Task: estimate the DFT-r2SCAN result for Mg3Zn3In4N8 (C2).
Answer: hole mass (harmonic mean over directions) 0.190 m_e

Q: What does r2SCAN+rVV10 give for ordered Sn0.5Si0.5O2 (Cc)?
A: The calculated band gap is 3.38 eV.

Q: What does SCAN give for LuInGa2O6 (P-3m1)?
A: The mean electron mass is 0.30 electron masses.

In the lab, HfN (Fm-3m) shows a shear modulus of 141 GPa (isotropic average), a Young's modulus of 464 GPa (NaCl type), a C11 of 679 GPa (295 K, neutron scattering) and a C12 of 119 GPa (rock salt).
Q: What does DFT-PBE give for δ-HfN?
A: The density of states within about 0.2 eV of the Fermi level is 0.307 states/eV per atom, the mean Fermi velocity is 10.73 10⁵ m/s, the shear modulus (Hill average) is 164.0 GPa, the Young's modulus (Hill average) is 409.0 GPa, the elastic constant C11 is 586.7 GPa and the elastic constant C12 is 111.4 GPa.

When ZnO (wurtzite, P63mc) is measured, the formation enthalpy is -350 kJ/mol (300 K).
Task: estimate the RPBE result for rock salt ZnO (Fm-3m).
Answer: energy of formation -1.16 eV per atom

Task: estimate the DFT-PBE result for Ga2NP (P3m1).
Answer: volume 16.1 Å³ per atom

Task: estimate the DFT-PBEsol result for CdBe3S2Se2 (P3m1).
Answer: volume 18.0 Å³ per atom

Task: estimate the PBE+D3(BJ) result for Sb3B5N8 (P3m1).
Answer: volume 11.6 Å³ per atom

Q: What does DFT-PBE give for CoPdSi2 (P21) (under biaxial strain of -4.5% in the (001) plane)?
A: The density of states within about 0.2 eV of the Fermi level is 0.398 states/eV per atom.

Task: estimate the PBE+D3(BJ) result for AlScO3 (P3m1).
Answer: energy of formation -3.19 eV per atom

Measurements on MgGeN2 (Pna21) find a band gap of 4.28 eV (film, optical transmittance).
Q: What does DFT-PBEsol give for orthorhombic MgGeN2 (Pna21) (under biaxial strain of +3% in the (001) plane)?
A: The calculated band gap is 2.26 eV.

Task: estimate the PET-MAD-S 1.6 (machine-learned potential) result for ordered Ga0.4Al0.6P (I-4m2) (6 GPa).
Answer: volume 19.1 Å³ per atom

Task: estimate the PET-MAD-S 1.6 (machine-learned potential) result for InScO3 (P63/mmc) (remark: without LO-TO splitting).
Answer: top optical phonon 685 cm⁻¹

Q: What does DFT (LDA) give for CSi5 (P-6m2) ((0001)-plane biaxial strain: +1%, cell clamped out of plane)?
A: The density of states within about 0.4 eV of the Fermi level is 0.125 states/eV per atom.

Experimentally, YAlO3 (P63/mmc) has a volume of 12.34 Å³/atom (diffraction).
Q: What does MACE-MPA-0 (machine-learned potential) give for cubic perovskite YAlO3?
A: The volume is 10.2 Å³ per atom.

Experiment gives unstrained CuGaO2 (R-3m) a density of 6.034 g/cm³ (X-ray).
Q: What does DFT-PBE give for 2H delafossite CuGaO2 (under biaxial strain of +1% in the (0001) plane)?
A: The lattice constant a is 3.052 Å, the lattice constant c is 11.52 Å, the density is 5.906 g/cm³, the mean distance to the nearest neighbour is 1.911 Å, the shortest distance from Ga to its first shell of neighbours is 2.030 Å and the longest distance from Ga to its first shell of neighbours is 2.030 Å.

Q: What does DFT-PBEsol give for a 2D slab of ordered Ta0.75Nb0.25S2?
A: The density of states within about 0.2 eV of the Fermi level is 0.717 states/eV per atom.

As measured, unstrained Zr0.5Ti0.5O2 (alloy, Pbcn) has a band gap of 3.65 eV (diffuse reflectance at room temperature).
Q: What does GW (G0W0@PBE) give for ordered Zr0.5Ti0.5O2 (I-4m2) (under biaxial strain of +2% in the (001) plane)?
A: The calculated smallest direct gap is 4.015 eV.

Measurements on unstrained Si3N4 (alpha, P31c) find a = 7.766, c = 5.6 Å. Measurements on unstrained Si3N4 (trigonal, P31c) find a density of 3.17 g/cm³.
Task: estimate the DFT-PBEsol result for alpha-Si3N4 (P31c) (under biaxial strain of -3% in the (0001) plane).
Answer: lattice constant a 7.561 Å, lattice constant c 5.761 Å, density 3.267 g/cm³, mean distance to the nearest neighbour 1.715 Å, shortest distance from Si to its first shell of neighbours 1.704 Å and longest distance from Si to its first shell of neighbours 1.744 Å

Q: What does DFT (LDA) give for MnCoNi2 (Pmmm) (-1.6% biaxial strain in the (001) plane) (remark: not the ground state)?
A: The density of states within about 0.2 eV of the Fermi level is 1.690 states/eV per atom, the mean Fermi velocity is 1.776 10⁵ m/s, the spin polarisation near the Fermi level is -6.05 % and the largest spin moment on one atom is 1.109 μB.

Q: What does DFT-PBE give for ZrW3Si4 (Pmm2)?
A: The volume is 15.8 Å³ per atom.

Q: What does PET-OMat-S (machine-learned potential) give for hcp La (P63/mmc) (under biaxial strain of +1.6% in the (0001) plane)?
A: The energy relative to the unstrained cell is 2.001 meV/atom and the mean in-plane stress, positive in tension is 0.505 GPa.

As measured, LaPd2As2 (I4/mmm) has a band gap of 0 eV (ThCr2Si2 type, collapsed tetragonal, a metal, no gap).
Task: estimate the revPBE result for ThCr2Si2-type LaPd2As2.
Answer: calculated band gap 0.00 eV

Q: What does revPBE give for Zr2PtCu (P4/mmm) (remark: doubtful: it includes the strain energy of another functional's geometry)?
A: The energy of formation is -0.52 eV per atom.

Task: estimate the LAK result for ordered W0.5Mo0.5O3 (P4cc) (under biaxial strain of +2% in the (110) plane) (remark: doubtful).
Answer: hole mass (harmonic mean over directions) 2.544 m_e

Q: What does PBE+D3(BJ) give for ordered Hf0.5Zr0.5Cl4 (P2) (under biaxial strain of +1.5% in the (001) plane) (remark: doubtful)?
A: The hole mass (harmonic mean over directions) is 2.165 m_e.

Experiment gives MnPtSb (half-Heusler, F-43m) an ordered moment of 4.02 μB (for Mn, spin moment only, XMCD sum rules).
Q: What does WC give for MnPtSb (P-43m)?
A: The spin polarisation near the Fermi level is 3.95 % and the largest spin moment on one atom is 3.758 μB.

Task: estimate the DFT-PBE result for Al3GaN2As2 (Fmm2).
Answer: density of states within about 0.2 eV of the Fermi level 0.157 states/eV per atom

Experimentally, unstrained Si (Fd-3m) has a volume of 20.02 Å³/atom (298 K, diffraction).
Q: What does DFT-PBEsol give for hexagonal diamond Si (P63/mmc) (-0.75% biaxial strain in the (0001) plane)?
A: The volume is 19.8 Å³ per atom.

Task: estimate the DFT-PBE result for BiRuFe2O6 (R3).
Answer: density of states within about 0.2 eV of the Fermi level 0.538 states/eV per atom, spin polarisation near the Fermi level -91.45 % and largest spin moment on one atom 3.456 μB

Task: estimate the LAK result for YNiAl (P-62m).
Answer: density of states within about 0.2 eV of the Fermi level 0.738 states/eV per atom

Task: estimate the WC result for HgMg2SeTe2 (I-4m2).
Answer: calculated smallest direct gap 0.991 eV